Computed values

DFT-LDA predicts that a V_O⁰ center (5-fold site) in tetragonal Ba₂BiTaO₆ in I4/m (30-atom cell) has a calculated widest gap in the density of states around E_F of 1.025 eV and a calculated ε(lowest unoccupied) − ε(highest occupied) of 1.025 eV. Measurements on Ba2BiTaO6 (R-3) find a band gap of 3.2 eV (film, 40 nm, optical absorption). r2SCAN meta-GGA gives trigonal Al₂AsSb in P3m1 a calculated minimum direct band gap of 0.750 eV. r2SCAN meta-GGA predicts that the (101̄0) w-indium nitride surface (12.2 Å film) has an IP of 5.22 eV. GGA-PBEsol gives Si substituting for Sb in CdSbS2Br in C2/m (25% Si) a unit-cell parameter a of 12.81 angstrom, a b-axis lattice constant of 3.861 angstrom, a cell length c of 9.533 angstrom, an average distance from the dopant site to its 5 nearest neighbors of 2.499 angstrom and a relative change in volume per atom of -1.298 %. RPBE predicts that the (112̄0) alpha-germanium telluride surface (6.3 Å film) has an EA of 4.17 eV. In experiments on GeTe (R3m), the electron affinity is 4.2 eV (2e+20 carriers per cm³, from Al-Al2O3-GeTe junction, tunnelling). GGA-PBE gives a Cl_Se center (site 2 of 3) in trigonal Hf₂TaSe₆ in P3̄m1 (1 in 24) (remark: doubtful: it includes the strain energy of another functional's geometry) a ΔE_sub of -0.66 eV. PET-OMat-S (machine-learned potential) predicts that a neutral C vacancy in C in Fd-3m (32-atom cell, from the pure elements) has a formation energy E_f of 5.34 eV. As measured, C (graphite, P63/mmc) has a vacancy formation energy of 7 eV. DFT-LDA predicts that a nanosheet of monoclinic MoWS₄ in Cm (3 layers) (remark: doubtful) has an EA of 4.40 eV. GGA-PBEsol gives cubic LaLuB₁₂ in Fm3̄m a N(E) within ~0.4 eV of E_F of 0.132 states/eV per atom. GGA-PBE predicts that the (001) tetragonal Nb₂VCN₂ surface in I4/mmm (6.7 Å film) has a N(E) within ~0.2 eV of E_F of 0.624 states/eV per atom. DFT-LDA gives monoclinic ZrGe₂Si₃N₈ in Pm a CBM effective mass of 0.55 m₀. PET-OMAD-S (machine-learned potential) gives the (11-20) surface of TiMoN2 in P-6m2 (8.5 Å film) an E_surf of 2.78 J m⁻². r2SCAN meta-GGA gives Hf2TaC3 in Immm (remark: doubtful: it includes the strain energy of another functional's geometry) a heat of formation of -1.07 eV per atom. PET-MAD-S 1.6+D3(BJ) (machine-learned potential) predicts that monoclinic AlInB₆N₄P₄ in Pm (remark: doubtful: the cell and its end members may not have kept one structure) has an energy of mixing ΔE_mix (reference states: InB₃N₂P₂ and AlB₃N₂P₂, both in space group P21/m) of 5.467 meV per atom. GGA-PBE gives a Zn_Ni center in tetragonal dinickel boride in I4/mcm (1 in 16) a N(E) within ~0.4 eV of E_F of 0.564 states/eV per atom. DFT-LDA predicts that a nanosheet of monoclinic Sc₄Se₃Te₃ in P2/m (2 layers) has a calculated E_g of 0.41 eV. GGA-PBEsol gives the (010) monoclinic Al₆P₄SbAs surface in Cm (6.0 Å film) an E_surf of 1.01 J m⁻². DFT-LDA predicts that the (010) orthorhombic SnGeN₂ surface in Ima2 (7.8 Å film) has an EA of 3.80 eV. GGA-PBE gives rhombohedral zinc silicon nitride in R3m (remark: doubtful) a ⟨ε_∞⟩ of 6.252. GGA-PBEsol gives a Se_Sb⁰ center (next to 1 Se and 5 Te) in a sheet of BiSb₃Se₃Te₃ (20-atom cell) (remark: doubtful) a vacuum work function of 5.39 eV. revPBE gives the (112̄0) rhombohedral TiWC₂ surface in R3̄m (9.1 Å film) a N(E) within ~0.2 eV of E_F of 0.361 states/eV per atom. r²SCAN+SOC gives the (110) surface of Zr2CN in P4/mmm (6.9 Å film) a vacuum work function of 2.76 eV. GGA-PBEsol predicts that an Y_La⁰ center in rhombohedral LaYAl₂O₆ in R32 (40-atom cell, from the pure elements) has a formation energy E_f of 0.02 eV. HSE06 hybrid DFT predicts that a nanosheet of tin diselenide has a calculated E_g of 1.53 eV.